Calculated properties

crystal & symmetry & case & theory & remark & calculated band gap [eV] & experimental value \\
\hline
ordered GaP0.75As0.25 & P-4m2 & -0.8% (001) biaxial strain & HSE06@PBE & - & 1.92 & GaP0.75As0.25 (alloy, F-43m): band gap 2.12 eV (300 K, indirect, single-crystal epitaxial film, optical measurement) \\
VOF3 & Pnc2 & - & PBE+D3(BJ) & - & 2.16 & - \\
LiCuAg6O4 & C2 & -1% (010) biaxial strain & LDA+U & doubtful: the cells may differ in a second way, such as a distortion that only some of them made, so their differences needn't come from the stated change & 0.19 & - \\
ScIn2GaO6 & R3 & - & HSE06 hybrid DFT & - & 3.76 & - \\
Li4Au2GaPb & R3m & - & DFT (PBEsol) & - & 0.00 & - \\
CsRbSc2Se4 & C2/m & -0.5% uniaxial strain along [001] & DFT-LDA & - & 1.28 & - \\
rock-salt zirconium mononitride & - & -1.5% (001) biaxial strain & DFT-LDA & - & 0.00 & unstrained ZrN (Fm-3m): band gap 0 eV (a metal, no gap) \\
ordered In0.75Ga0.25Sb0.25As0.75 & Pmm2 & - & DFT (PBEsol) & - & 0.00 & - \\
InAlSe3 & R-3c & at 8 GPa & DFT-LDA & doubtful: the gap is so narrow that the bands may be crossed or inverted & 0.03 & - \\
Zn6S5Se & P3m1 & - & HSE06 hybrid DFT & - & 2.81 & - \\
Mg2Cd3STe4 & Cm & - & HSE06@PBE & - & 1.82 & - \\
ordered In0.25Ga0.5Al0.25Sb & Pmm2 & at 4 GPa & DFT (PBEsol) & - & 0.55 & - \\
Ag3AuCu2Sn2 & Amm2 & -1.5% biaxial strain in the (001) plane & DFT (PBEsol) & - & 0.00 & - \\
Ag3CuIn4 & Pmm2 & (001) biaxial strain, ε_∥ = +1.5%, ε_⊥ = 0 & DFT (PBE) & - & 0.00 & - \\
WTeSe & - & sheet, +2.25% biaxial strain in its plane & DFT (PBE) & - & 1.07 & - \\
ordered In0.5Al0.5P0.25As0.75 & Cm & under uniaxial strain of -0.8% in the [010] direction & HSE06@PBE & - & 1.56 & - \\
Pb2AlBiO6 & Fm-3m & at 12 GPa & HSE06@PBE & - & 2.02 & - \\
AgInAsCl & P3m1 & +2% biaxial strain in the (0001) plane & r2SCAN meta-GGA & - & 0.66 & - \\
LuCoGa5 & P4/mmm & -3% uniaxial deformation along [001], cell otherwise fixed & DFT (PBEsol) & - & 0.00 & unstrained LuCoGa5 (P4/mmm): band gap 0 eV (a metal, no gap) \\
SnSiO4 & F-43m & - & r2SCAN0 & - & 6.07 & - \\
TiVSi4 & P2/c & under uniaxial strain of -2% in the [100] direction & DFT-LDA & - & 0.00 & - \\
GeSiN2O & Cm & -2.4% (001) biaxial strain & GW (G0W0 from PBEsol) & - & 6.09 & - \\
tellurium (Te) & Pm-3m & - & PBE+SOC & - & 0.00 & Te (P3121): band gap 0.33 eV (298 K) \\
ordered GaP0.5Sb0.5 & R3m & +0.5% (0001) biaxial strain & DFT (PBE) & - & 0.00 & - \\
hcp rhenium & - & - & DFT (PBE) & - & 0.00 & band gap 0 eV (a metal, no gap) \\
Co3Au & Pm-3m & - & r2SCAN meta-GGA & - & 0.00 & - \\
Y2O3 & P-4m2 & - & LDA+U & - & 1.58 & Y2O3 (bixbyite, Ia-3): band gap 5.5 eV \\
ordered Hf0.5Zr0.5SeTe & P2/m & under uniaxial strain of +1.2% in the [001] direction & r2SCAN+D3(BJ) & - & 0.00 & - \\
Al3V2As3 & R32 & using the In3V2As3 cell parameters & DFT-LDA & - & 0.00 & - \\
MnFeCoNi & Amm2 & - & DFT (PBE) & - & 0.00 & - \\
KCuAgI3 & Pmm2 & - & PW91 & - & 1.61 & - \\
Ti2IrPtSi4 & Pm & -3% (100) biaxial strain & SCAN & - & 0.00 & - \\